formula & symmetry & case & experiment & method & remark & volume [Å³ per atom] \\
\hline
CoPtRu2Al4 & P4mm & - & - & DFT (r2SCAN) & - & 13.1 \\
YZnAsO & P4/nmm & - & - & MACE-MPA-0 (machine-learned potential) & - & 17.4 \\
CBr2Se4 & Pna2_1, orthorhombic & - & volume = 26.82 Å³/atom (diffraction) & DFT-LDA & doubtful: it relaxed to a cell whose proportions differ from the given one's by over 8% & 24.8 \\
Mg2Zn2CdSe4Te & Cm & Cm order with 50% unlike pairs & - & DFT (PBEsol) & - & 26.2 \\
Gd3Pt2In3 intermetallic & P-62m, hexagonal & - & - & DFT (PBEsol) & - & 23.1 \\
PbSi5Ge6 & P3m1 & - & - & DFT (PBEsol) & - & 22.7 \\
MnGaSi & Pnma & - & - & HSEsol & - & 11.7 \\
Hf2Co3NiSi4 (hafnium cobalt nickel silicide) & C222, orthorhombic & - & - & SevenNet-l3i5 (machine-learned potential) & - & 13.5 \\
Au6InGe & Fmmm & - & - & DFT (r2SCAN) & - & 18.5 \\
SnPbGe2 (tin lead germanide) & Cm, monoclinic & - & - & DFT (PBEsol) & - & 29.8 \\
Al7PAs4Sb2 & R3m, rhombohedral & - & - & DFT (r2SCAN) & - & 24.3 \\
Ge3SSe3Te2 & P3m1, trigonal & ε_biax = -1.2% in the (0001) plane & - & r2SCAN+D3(BJ) & - & 23.5 \\
2H-TaTe2 & - & - & TaTe2 (C2/m): volume = 26.32 Å³/atom (diffraction) & optB88-vdW & - & 28.0 \\
Ti5Pb intermetallic & Cmmm, orthorhombic & - & - & DFT (r2SCAN) & - & 18.2 \\
ordered CdSe0.5Te0.5 & P3m1, trigonal & - & - & MACE-MPA-0 (machine-learned potential) & - & 33.5 \\
Hf6RuRh & I4/mmm & - & - & PET-OMat-S (machine-learned potential) & - & 19.6 \\
Sc5Mn4Cu intermetallic & P4/mmm, tetragonal & - & - & DFT (PBEsol) & - & 16.1 \\
GeBi2Se2Te2 & R-3m, rhombohedral & at a pressure of 2 GPa & - & MS-B86bl & - & 26.8 \\
Hf3Mn2Ag intermetallic & P4/mmm, tetragonal & at a pressure of 15 GPa & - & vdW-DF2 & - & 16.6 \\
Mg5RhCu intermetallic & P4/mmm, tetragonal & - & - & DFT (PBEsol) & - & 18.7 \\
PbRhO3 (lead rhodium oxide) & P6_3/mmc, hexagonal & - & - & MACE-MPA-0 (machine-learned potential) & - & 13.9 \\
FeBi2O6 (iron bismuth oxide) & Pnnm, orthorhombic & - & - & DFT (PBEsol) & - & 14.2 \\
WC-type MoC & - & ε_biax = +1.5% in the (0001) plane & - & PET-OMAD-S (machine-learned potential) & - & 10.4 \\
InGa2Sb3 (indium gallium antimonide) & Imm2, orthorhombic & - & - & DFT (r2SCAN) & - & 30.9 \\
KAg3ZrSe2S2 & Cmm2, orthorhombic & ε_biax = +1% in the (001) plane & - & DFT (r2SCAN) & - & 28.3 \\
Na2SnCl4 (sodium tin chloride) & Cmmm, orthorhombic & - & - & DFT (r2SCAN) & - & 26.5 \\
SrCuMnGe2 & I-4m2 & - & - & DFT (PBEsol) & - & 18.5 \\
cubic NaNbO3 & - & at a pressure of 8 GPa & NaNbO3 (Pm-3m) at ambient pressure: volume = 12.24 Å³/atom (diffraction) & SCAN0 & - & 11.6 \\
ScCuSSe & C2/m, monoclinic & - & - & DFT (PBEsol) & - & 18.9 \\
BeCdSeTe & P-4m2, tetragonal & - & - & DFT-LDA & - & 23.9 \\
In2CS & I-42d, tetragonal & under uniaxial strain of +3% in the [110] direction & - & MACE-MPA-0 (machine-learned potential) & - & 21.0 \\
Cu7Ag intermetallic & P-6m2, hexagonal & ε_biax = +0.75% in the (10-10) plane & - & GFN1-xTB (tight binding) & - & 14.7 \\